DFT-r2SCAN predicts that TiNb3Ga4 in Pmn21 has a CIELAB lightness of 78, a CIE 1976 a* coordinate of 0.00, a colour coordinate b* of 3 and a CIELAB chroma of 3.

DFT-r2SCAN gives Lu2ReC2 in Pnma a ħω_p of 2.84 eV, an rms electron group velocity at E_F of 3.85 ×10⁵ m/s, a ρ_0λ product of 25.0 ×10⁻¹⁶ Ω m², an ω_p,min of 2.48 eV, a maximum Drude plasma frequency of 3.17 eV and a ρλ product along the best axis of 20.5 ×10⁻¹⁶ Ω m².

DFT-r2SCAN gives CaSc4Pt5 in P4/mmm a N_3d(E_F) of Ca in states/(eV·Ca atom) of 0.38, a N_3d(E_F) of Sc in states/(eV·Sc atom) of 0.49 and a N_5d(E_F) of Pt in states/(eV·Pt atom) of 0.18.

DFT-r2SCAN predicts that Ca3Pb(CO3)4 in R32 has an average electron effective mass of 6.50 m_e.

DFT-r2SCAN gives CrPd9In2 in P4/mmm a heat of formation of -0.37 eV per atom.

DFT-r2SCAN predicts that ScPt2 in I41/amd has a ħω_p of 3.84 eV, an rms electron group velocity at E_F of 5.07 ×10⁵ m/s, a ρ_0λ product of 18.1 ×10⁻¹⁶ Ω m², an ω_p,min of 2.54 eV, a maximum Drude plasma frequency of 4.34 eV and a ρλ product along the best axis of 14.3 ×10⁻¹⁶ Ω m².

DFT-r2SCAN predicts that Sr2CuIn3 in Cm (remark: metallic, and in good metals electrons carry most of the heat) has an electronic thermal conductivity from the Wiedemann–Franz law at 300 K of 12 W m⁻¹ K⁻¹, a K/G of 1.78, a longitudinal sound velocity of 3.56 km s⁻¹, a shear sound velocity of 2.02 km s⁻¹, a mean sound velocity v_m of 2.24 km s⁻¹, a Debye temperature θ_D of 222 K and a glass limit of κ_lat of 0.46 W m⁻¹ K⁻¹.

DFT-r2SCAN gives Zr4Co3Al16 in P4/mmm a mean Bader effective charge Q_B of Zr of 1.07 e, a mean Bader effective charge Q_B of Co of -3.79 e and a mean Bader effective charge Q_B of Al of 0.45 e.

r²SCAN+U predicts that CuCd2V2O8 in P-1 has a nearest-neighbour bond length d(V–O) of 1.69 Å, a nearest-neighbour bond length d(Cu–O) of 1.92 Å and a nearest-neighbour bond length d(Cd–O) of 2.19 Å.

DFT-r2SCAN predicts that Na2PbP2O7 in P-1 has a heat of formation of -2.30 eV per atom.

DFT-r2SCAN predicts that Mg3Ir2PtIn3 in P-62m has a CIELAB lightness of 76, a CIE 1976 a* coordinate of -1, a colour coordinate b* of 10 and a CIELAB chroma of 10.

DFT-r2SCAN gives Hf6NS in R-3 an interband imaginary permittivity ε″ at 3 eV of 15 and an interband imaginary permittivity ε″ at 5 eV of 6.2.

r²SCAN+rVV10 gives TaSeS in R3m a CIELAB lightness of 61, a CIE 1976 a* coordinate of 1, a colour coordinate b* of -3 and a CIELAB chroma of 3.

DFT-r2SCAN predicts that Sr2CuAu6Si in R-3m has a heat of formation of -0.49 eV per atom.

DFT-r2SCAN predicts that Pd2Ag2Ga7 in C2/m has a reflectivity at 450 nm of 69 %, a reflectivity at 550 nm of 70 %, a reflectivity at 633 nm of 70 % and a reflectivity at 650 nm of 71 %.

DFT-r2SCAN predicts that TiIrSn in Pnma has an ε′(633 nm) of 10 and an optical dielectric constant (imaginary part, 633 nm) of 26.

r²SCAN+rVV10 predicts that Cs2Sr2BiP in P4mm has an average electron effective mass of 0.24 m_e.

r²SCAN+rVV10 gives chalcopyrite silver gallium selenide an elastic stiffness constant C11 of 78.4 GPa, an elastic stiffness constant C12 of 53.7 GPa, an elastic stiffness constant C13 of 52.9 GPa, an elastic stiffness constant C33 of 68.3 GPa, an elastic stiffness constant C44 of 15.0 GPa and an elastic stiffness constant C66 of 26.6 GPa. In experiments on it, the C11 is 80.1 GPa (inelastic neutron scattering), the C12 is 51.6 GPa (inelastic neutron scattering), the C13 is 52.6 GPa (inelastic neutron scattering), the C33 is 70.7 GPa (inelastic neutron scattering), the C44 is 21.2 GPa (inelastic neutron scattering) and the C66 is 24.7 GPa (inelastic neutron scattering).

DFT-r2SCAN predicts that CoGaGe in Pnma has an occupation n_4s per Ge atom of 1.3, an occupied Ge 4s band centre relative to E_F of -9.37 eV, an occupation n_4p per Ge atom of 2.8 and an occupied Ge 4p band centre relative to E_F of -4.31 eV.

DFT-r2SCAN predicts that SrAgAl2 in R3m has a nearest-neighbour bond length d(Ag–Al) of 2.58 Å and a nearest-neighbour bond length d(Sr–Ag) of 3.31 Å.

r²SCAN+rVV10 shifted to the HSE06 gap gives RbBiMnSe3 in P21/m a refractive index extrapolated to infinite wavelength of 2.60, a clamped-ion dielectric permittivity ε(∞) of 6.77, a 589 nm refractive index of 2.90, a birefringence Δn at long wavelengths of 0.283, a birefringence at a wavelength of 589 nm of 0.432 and a direct absorption onset at α = 1 μm⁻¹ of 2.49 eV.

DFT-r2SCAN gives Y4RuIr2 in R-3m (remark: metallic, and in good metals electrons carry most of the heat) a K/G of 2.68, a longitudinal sound velocity of 4.19 km s⁻¹, a shear sound velocity of 2.09 km s⁻¹, a mean sound velocity v_m of 2.35 km s⁻¹, a Debye temperature θ_D of 248 K and a glass limit of κ_lat of 0.59 W m⁻¹ K⁻¹.

r²SCAN+U shifted to the HSE06 gap gives Sr2CrRuO6 in C2/m a computed onset–gap separation (E_onset − E_gap) of 0.26 eV, a direct absorption onset at α = 10 μm⁻¹ of 2.48 eV, an α_dir(589 nm) of 0.0059 per μm and an ideal solar cell efficiency η (thickness L = 0.5 μm, direct absorption) of 15.2 %.

r²SCAN+rVV10 predicts that CsAgBrF in P63mc has an E_hull of 44 meV/atom, a cohesive energy (E_coh) of 3.21 eV per atom and a volumetric mass density of 4.80 g/cc.

r²SCAN + spin-orbit coupling gives CaZnF4 in Cmc21 a r2SCAN gap with SOC of 5.10 eV.

r²SCAN+rVV10 predicts that Sr2CaLaTe4 in P2/m has a mean Bader effective charge Q_B of Sr of 1.44 e, a mean Bader effective charge Q_B of Ca of 1.46 e, a mean Bader effective charge Q_B of La of 1.61 e and a mean Bader effective charge Q_B of Te of -1.49 e.

DFT-r2SCAN predicts that Sc8As3PTe4 in R-3m has a ħω_p (intraband, unscreened) of 3.53 eV, an unscreened plasma energy (minimum over polarisation directions) of 2.37 eV, a lowest plasmon excitation energy of 17.08 eV, a solar-weighted absorptance of an optically thick sample of 61 %, a VLT (10 nm film) of 45 % and a width of the photon-energy range with hyperbolic dispersion of 0.36 eV.

DFT-r2SCAN predicts that Ca2ScZrAs4 in P2/m has a computed energy gap of 0.00 eV.

DFT-r2SCAN gives URh3B in Pm-3m an absolute local spin moment on U including SOC of 1.92 μB and a total spin magnetic moment with spin-orbit coupling of 2.01 μB per formula unit.

DFT-r2SCAN predicts that Sr2ScPd3Sb4 in P-4m2 has a product of resistivity and electron mean free path along the least favourable axis of 89.5 ×10⁻¹⁶ Ω m².

r²SCAN+rVV10 predicts that C11H11ClN2O4 in P21 has an E_hull of 255 meV/atom, a cohesive energy (E_coh) of 4.91 eV per atom and a volumetric mass density of 1.65 g/cc.

DFT-r2SCAN gives ZrNi9Zn2 in P4/mmm an interband imaginary permittivity ε″ at 3 eV of 15 and an interband imaginary permittivity ε″ at 5 eV of 6.9.